{"compound": "PtClBr", "system": "sheet", "method": "PBE+D3(BJ)", "formation energy [eV atom⁻¹]": 0.08}
{"compound": "TaNbO4F2", "space_group": "P4/mmm, #123", "system": "superlattice period 1 + 1", "method": "GGA-PBE", "formation energy [eV atom⁻¹]": -2.86}
{"compound": "6R-tantalum(IV) selenide", "space_group": "R3m, #160", "method": "r²SCAN", "D(E) averaged from about 0.4 eV below to about 0.4 eV above EF [states/eV per atom]": 0.517}
{"compound": "Co3Ir", "space_group": "P6_3/mmc, #194", "method": "GGA-PBE", "D(E) averaged from about 0.4 eV below to about 0.4 eV above EF [states/eV per atom]": 1.272, "spin polarisation of the electronic states near the Fermi level [%]": -6.96, "max. atomic spin moment ms [μ_B]": 1.501}
{"compound": "Ta2Ti2Si3Ge", "space_group": "Pmm2, #25", "system": "superlattice period 2 + 2", "method": "GGA-PBEsol", "calculated electronic band gap [eV]": 0.00}
{"compound": "alpha-titanium", "space_group": "P6_3/mmc, #194", "method": "GGA-PBEsol", "orientationally averaged unscreened plasma frequency [eV]": 3.949, "bare in-plane plasma frequency ωp,ab [eV]": 3.913, "ωp ∥ c [eV]": 4.019, "orientationally averaged ρλ figure of merit [10⁻¹⁶ Ω m²]": 11.34, "(ρλ)_ab [10⁻¹⁶ Ω m²]": 12.35, "ρλ along the c-axis [10⁻¹⁶ Ω m²]": 9.743, "experiment": "plasma energy 2.52 eV (Drude fit by eye to infrared optical constants)"}
{"compound": "RbYF4", "space_group": "R-3m", "method": "revTPSS", "remark": "doubtful: it includes the strain energy of another functional's geometry", "formation energy [eV atom⁻¹]": -3.67}
{"compound": "BiSbSTe2", "system": "sheet, two layers, parallel, Te over Te", "method": "r2SCAN+D4", "remark": "doubtful", "CBM depth below vacuum [eV]": 4.20}
{"compound": "BaLaAl4", "space_group": "P6/mmm", "method": "r²SCAN", "D(E) averaged from about 0.4 eV below to about 0.4 eV above EF [states/eV per atom]": 0.650}
{"compound": "Hf3CN", "space_group": "R-3, #148", "method": "PET-OMat-S (machine-learned potential)", "elastic stiffness constant C44 [GPa]": 105.8, "maximum zone-centre vibrational frequency of the computational cell [cm-1]": 596.2}
{"compound": "InGaS2", "system": "atomically thin sheet, parallel bilayer, S-on-In stacking", "method": "HSE", "calculated Eg^dir [eV]": 2.433}
{"compound": "InBSb2", "space_group": "P-4m2, #115", "method": "r2SCAN+D4", "calculated electronic band gap [eV]": 0.00}
{"compound": "Ti2AlSb", "space_group": "Pmmm", "method": "GGA-PBE", "D(E) averaged from about 0.4 eV below to about 0.4 eV above EF [states/eV per atom]": 0.794}
{"compound": "indium monoiodide", "space_group": "Cmcm, #63", "method": "DFT-LDA", "calculated electronic band gap [eV]": 0.92}
{"compound": "B4N2AsP", "space_group": "R3m, #160", "system": "superlattice period 2 + 2", "method": "GGA-PBE", "ρ [g cm⁻³]": 3.921, "average nearest-neighbor distance [Å]": 1.710, "unit cell dimension a [Å]": 2.970, "lattice parameter c [Å]": 58.93, "average nearest-neighbor distance around P (CN = 4) [Å]": 1.896, "average nearest-neighbor distance around As (CN = 4) [Å]": 1.969}
{"compound": "FeCoPt2Pd2Ni2", "space_group": "Pmmm, #47", "system": "superlattice period 1 + 1", "method": "GGA-PBE", "ρ [g cm⁻³]": 12.80, "average nearest-neighbor distance [Å]": 2.646, "unit cell dimension a [Å]": 3.648, "lattice parameter b [Å]": 3.834, "lattice parameter c [Å]": 7.745, "average nearest-neighbor distance around Fe (CN = 12) [Å]": 2.680}
{"compound": "gallium monophosphide", "method": "WC", "empirical Vickers hardness estimate [GPa]": 8.103, "longitudinal sound speed in the polycrystalline material [km/s]": 6.189, "transverse elastic wave velocity in the polycrystal [km/s]": 3.629, "ΘD (elastic) [K]": 437.5, "experiment": "nanoindentation hardness 11 GPa (Berkovich tip), longitudinal speed of sound 6.33 km/s, transverse speed of sound 3.75 km/s, Debye temperature 445 K (zincblende)"}
{"compound": "In6PNAs4", "space_group": "Pmm2", "system": "2 + 2 superlattice", "method": "SevenNet-l3i5 (machine-learned potential)", "volume [A^3/atom]": 26.2}
{"compound": "LiAg", "space_group": "P-3m1", "system": "3 + 3 superlattice", "method": "GGA-PBEsol", "volume [A^3/atom]": 17.0, "experiment": "LiAg (Pm-3m): volume 15.90 Å³/atom (diffraction)"}
{"compound": "TaNbCS", "space_group": "Imm2, #44", "method": "SevenNet-0 (machine-learned potential)", "volume [A^3/atom]": 14.2}
{"compound": "boron monophosphide", "system": "atomically thin sheet, parallel-stacked bilayer, B on top of B", "method": "HSE", "calculated Eg^dir [eV]": 0.773}
{"compound": "MgCdZn2O4", "space_group": "Pm", "system": "1 + 1 superlattice", "method": "HSE", "calculated electronic band gap [eV]": 2.31}
{"compound": "Ti2TaNbRu4", "space_group": "P4/mmm", "system": "1 + 1 superlattice", "method": "GGA-PBEsol", "formation energy [eV atom⁻¹]": -0.51}
{"compound": "Sb2SeTe2", "system": "atomically thin sheet, two monolayers stacked with a 180° twist, selenium above deeper-lying tellurium", "method": "PBE+D3(BJ)", "unit cell dimension a [Å]": 4.164, "average nearest-neighbor distance [Å]": 2.949, "distance between the outermost atomic planes [Å]": 17.28, "centre-to-centre interlayer spacing [Å]": 9.996}